Calculations on Er-211 (Er211) with r2SCAN yield an atomic volume of 13.3 A^3/atom. As measured, BaEr2CuO5 (Pnma) has a volume of 13.53 Å³/atom (diffraction).

With vdW-DF3-opt2, we obtain for barium orthovanadate (Ba₃V₂O₈) (space group R3̄m, No. 166) (remark: without LO-TO splitting) a top zone-centre optical mode of 851 cm⁻¹.

Calculations on bcc iron with r²SCANh yield an isotropic shear modulus of 56.8 GPa, an aggregate Young's modulus of 154 GPa, an effective isotropic Poisson ratio of 0.355, an elastic constant C11 of 212 GPa, an elastic constant C12 of 159 GPa and an elastic constant C13 of 159 GPa. Experimentally, it has a shear modulus of 82 GPa (α, 293 K), a Young's modulus of 206 GPa (ferrite), a Poisson's ratio of 0.28 (α, bcc), a C11 of 231.4 GPa (bcc, single crystal, 298 K) and a C12 of 134.6 GPa (α, bcc, single crystal, 300 K).

With r2SCAN, we obtain for Heusler Rh₂CuSn (space group Fm3̄m, No. 225) a formation energy per atom of -0.37 eV atom⁻¹.

Calculations on NaBa4Sb3O12 (space group Im-3m) with PBEsol (remark: of the electrons alone, at long wavelengths) yield a refr. index of 2.10 and a refractive index anisotropy (Δn) of 0.000.

Calculations on calcite-type iron borate with r²SCAN+rVV10 yield an atomic volume of 8.9 A^3/atom. As measured, FeBO3 (R-3c) has a volume of 8.95 Å³/atom (diffraction).

Calculations on chalcopyrite ZnSiAs2 (space group I-42d) with HSEsol yield a static dielectric constant ε0 of 11.8.

Calculations on Pd2In3 (space group P-3m1) with PBE+D3 yield a formation energy per atom of -0.46 eV atom⁻¹. Experiment gives it a formation enthalpy of -276.1 kJ/mol, or -0.5724 eV/atom (powder, 320 K, tin solution calorimetry).

With AM05, we obtain for spinel CdCr2O4 (space group Fd-3m) a unit-cell edge length a of 8.564 Å. Experimentally, CdCr2O4 (Fd-3m) has a = 8.584 Å (spinel).

With PET-MAD (a learned potential that was trained on r²SCAN), at its own relaxed structure and not DFT's, we obtain for monoclinic cadmium metasilicate an atomic volume of 12.7 A^3/atom. Experiment gives CdSiO3 (P21/c) a volume of 12.62 Å³/atom (293 K, diffraction).

With SCAN, we obtain for Cd12Ge17B8O58 (space group P-4) a formation energy per atom of -1.87 eV atom⁻¹.

Calculations on marcasite-type osmium diphosphide (space group Pnnm, No. 58) with r²SCANh yield an atomic volume of 14.6 A^3/atom. Measurements on it find a volume of 14.45 Å³/atom (120 K, diffraction).

With r2SCAN, we obtain for V2C (space group Pbcn) an atomic volume of 10.8 A^3/atom. In the lab, it shows a volume of 10.99 Å³/atom (diffraction).

Calculations on anti-ReO3 copper nitride with r2SCAN (remark: the highest polar mode's) yield a zone-centre transverse optical phonon frequency of 668 cm⁻¹.

With RPBE, we obtain for tetragonal zircon bismuth vanadate an isotropic shear modulus of 33.1 GPa, an aggregate Young's modulus of 89.0 GPa, an effective isotropic Poisson ratio of 0.344, an elastic constant C11 of 142 GPa, an elastic constant C12 of 39.0 GPa and an elastic constant C13 of 75.3 GPa.

Calculations on zero-dimensional perovskite Cs4PbBr6 (space group R-3c) with r²SCAN+D4 yield a formation energy per atom of -1.80 eV atom⁻¹.

Calculations on rock-salt lithium bromide (space group Fm3̄m, No. 225) with revPBE yield an atomic volume of 22.1 A^3/atom. When it is measured, the volume is 20.81 Å³/atom (diffraction).

Calculations on bowieite (rhodium(III) sulfide) with LDA yield an atomic volume of 15.0 A^3/atom. In experiments on it, the volume is 15.54 Å³/atom (diffraction).

Calculations on dhcp La (space group P63/mmc) with r2SCAN yield an isotropic shear modulus of 12.2 GPa, an aggregate Young's modulus of 31.1 GPa, an effective isotropic Poisson ratio of 0.272, an elastic constant C11 of 39.9 GPa, an elastic constant C12 of 17.8 GPa and an elastic constant C13 of 10.7 GPa. Experiment gives it a shear modulus of 15 GPa (298 K), a Young's modulus of 38.4 GPa (hexagonal, 298 K) and a Poisson's ratio of 0.288 (derived from other measured elastic data).

With rVV10, we obtain for Co2Al5 (space group P63/mmc) a Co spin moment of 0.00 Bohr magnetons.

Calculations on LaNiO₂ (space group P4/mmm, No. 123) with vdW-DF3-opt2 yield an elastic constant C33 of 250 GPa, an elastic constant C44 of 48.5 GPa and an elastic constant C66 of 80.8 GPa.

Calculations on rock-salt indium monotelluride with vdW-DF-cx (remark: the same as without the splitting, since it is a metal in vdW-DF-cx) yield a highest Γ-point phonon frequency including LO-TO splitting of 91.5 cm⁻¹.

Calculations on CsLu7Se11 (space group Cmce) with optB88-vdW yield an atomic volume of 28.6 A^3/atom. As measured, it has a volume of 28.19 Å³/atom (293 K, diffraction).

Calculations on orthorhombic barium iodide (space group Pnma, No. 62) with r2SCAN yield a cohesion energy of 3.60 eV atom⁻¹. In the lab, it shows a cohesive energy of 3.55 eV per atom (heats of formation).

With revPBE+D3, we obtain for monoclinic potassium chlorate a computed Eg of 5.44 eV. When it is measured, the band gap is 8.0 eV (reflection and photoemission yield spectra).

With B3LYP, we obtain for SiI4 (space group Pa-3) (remark: it relaxed far from the starting structure) a computed direct band gap of 4.37 eV.

Calculations on Cs₂Cd₃Te₄ (space group Ibam, No. 72) with optB86b-vdW yield an atomic volume of 37.9 A^3/atom. When it is measured, the volume is 37.08 Å³/atom (diffraction).

With vdW-DF2, we obtain for o-terbium manganite (remark: in its own antiferromagnetic order; 4f moments left out) a net spin moment of 0.00 μB per atom.

Calculations on beta-gallium(II) sulfide with revPBE+D3 yield a high-frequency dielectric constant ε∞ of 6.65. In the lab, it shows an electronic permittivity of 6.7 (hexagonal, in the basal plane).

With r²SCAN+rVV10, we obtain for GdVO4 (space group I41/amd) an isotropic shear modulus of 48.6 GPa, an aggregate Young's modulus of 131 GPa, an effective isotropic Poisson ratio of 0.344, an elastic constant C11 of 253 GPa, an elastic constant C12 of 48.4 GPa and an elastic constant C13 of 87.7 GPa.

With vdW-DF2, we obtain for cobalt monoboride (CoB) (space group Pnma, No. 62) a Co spin moment of 0.00 Bohr magnetons.

With r²SCAN+U, we obtain for PbFe12O19 (space group P63/mmc) a Fe spin moment of 3.96 Bohr magnetons and an O spin moment of 0.38 Bohr magnetons.